Q: What does rVV10 give for GaSn3Sr [I4mm]?
A: The DOS within ~0.2 eV of EF is 0.419 states/eV per atom.

Task: estimate the HSE06 result for gamma-Si3N4 [Fd-3m].
Answer: atomic volume 8.2 A^3/atom
Experimentally, Si3N4 (P63/m) has a volume of 10.39 Å³/atom (200 K, diffraction).

Task: estimate the r²SCAN+D3(BJ) result for GeSi2Ta2V [Cmmm].
Answer: DOS within ~0.2 eV of EF 0.484 states/eV per atom

Task: estimate the PBEsol result for GeO5Sr3 [P-43m] (pressurized to 10 GPa).
Answer: min. optical phonon freq. at Γ (imag. as negative) 55.35 cm-1

Q: What does HSE06 give for O4ScTa [Pnc2]?
A: The lattice parameter a is 5.141 Å, the unit-cell edge length b is 4.775 Å, the unit cell dimension c is 5.678 Å, the density is 6.907 g/cm^3 and the mean nearest-neighbour distance is 1.948 Å.

Task: estimate the HSE06 result for NbO6Pb2Sc [Fm-3m] (keeping the Pb2AlNbO6 lattice).
Answer: calculated smallest direct gap 3.625 eV
Experimentally, unstrained NbO6Pb2Sc (alloy, Pm-3m) has a band gap of 3.2 eV (optical absorption edge).

Q: What does r²SCAN+rVV10 give for S2Se4Sn2Zr [P-3m1]?
A: The calculated smallest direct gap is 1.188 eV.

Task: estimate the PBEsol result for CdHg3MgS5 [R3m].
Answer: bulk modulus B0 60 GPa

Q: What does r²SCAN give for In3AsSb2 [P3m1]?
A: The min. optical phonon freq. at Γ (imag. as negative) is 32.23 cm-1.

Q: What does PBEsol give for S2Sn [Fd-3m] (-3.6% [001] uniaxial strain, lateral dimensions fixed)?
A: The calculated Eg is 0.84 eV.
When S2Sn (P-3m1) is measured, the band gap is 2.21 eV (single crystal, grown by chemical vapor transport).

Task: estimate the PET-OMat-S (machine-learned potential) result for N3NbTa2 [P-62c].
Answer: bulk modulus B0 303 GPa

Q: What does r²SCAN give for Hg2Zn5S5Te2 [R3m] (remark: without LO-TO splitting)?
A: The highest Γ-point phonon frequency is 330 cm-1.

Task: estimate the HSE06 result for IrMo2Ni [Cmmm].
Answer: DOS within ~0.2 eV of EF 0.582 states/eV per atom and average Fermi velocity 5.057 10⁵ m/s

Q: What does rSCAN give for Al5As4Sb [I-4m2] (uniaxial strain ∥ [001]: -0.5%)?
A: The calculated Eg is 1.42 eV.

Task: estimate the r²SCAN+D3(BJ) result for BrCl2I6Sc3 [Cm].
Answer: ⟨dNN⟩ for Br 2.419 Å and ⟨dNN⟩ for Cl 2.270 Å

Q: What does M08-HX give for As2FeO [Pmc21]?
A: The maximum site-projected spin moment is 3.663 Bohr magnetons.

Task: estimate the PET-OMAD-S (machine-learned potential) result for Li2SrTe2 [I4/mmm] (remark: without LO-TO splitting).
Answer: highest Γ-point phonon frequency 357 cm-1

Task: estimate the rVV10 result for MgPd2Zr [Fm-3m].
Answer: formation energy from the elements -0.69 eV/atom

Q: What does PBEsol give for In3GaPSb3 [R3m] (at 1.5 GPa)?
A: The min. optical phonon freq. at Γ (imag. as negative) is 25.89 cm-1.

Task: estimate the HISS result for Al4AsTe3 [I4/mmm].
Answer: min. optical phonon freq. at Γ (imag. as negative) -79.74 cm-1

Task: estimate the PET-OMat-S (machine-learned potential) result for Zr3RuCd2 [P4/mmm].
Answer: bulk modulus B0 102 GPa

Task: estimate the r²SCAN+rVV10 result for TeTi3 [Pm-3m] (remark: doubtful: it includes the strain energy of another functional's geometry).
Answer: formation energy from the elements -0.35 eV/atom

Task: estimate the r²SCAN result for ZrTi2O [Cmmm].
Answer: atomic volume 14.8 A^3/atom

Q: What does BLYP+D4+SOC give for Cu3FrS2 [P-3m1] (remark: without LO-TO splitting)?
A: The highest Γ-point phonon frequency is 418 cm-1.